Simulation summary

compound; symmetry; system; functional; computed minimum direct band gap [eV]; observed
vacancy-ordered double perovskite Cs2PdI6; -; -; HSEsol; 0.492; -
B1 lead sulfide; -; -; GW (G0W0@PBE); 0.609; smallest direct gap = 0.41 eV (rocksalt, 300 K)
monoclinic hafnium oxide; P2_1/c; -; GW (G0W0@PBE); 5.586; smallest direct gap = 5.61 eV (monoclinic, powder, 300 K, diffuse reflectance)
SrCaHf2O6; P4/mmm; at a pressure of 3 GPa; PBE0; 6.084; -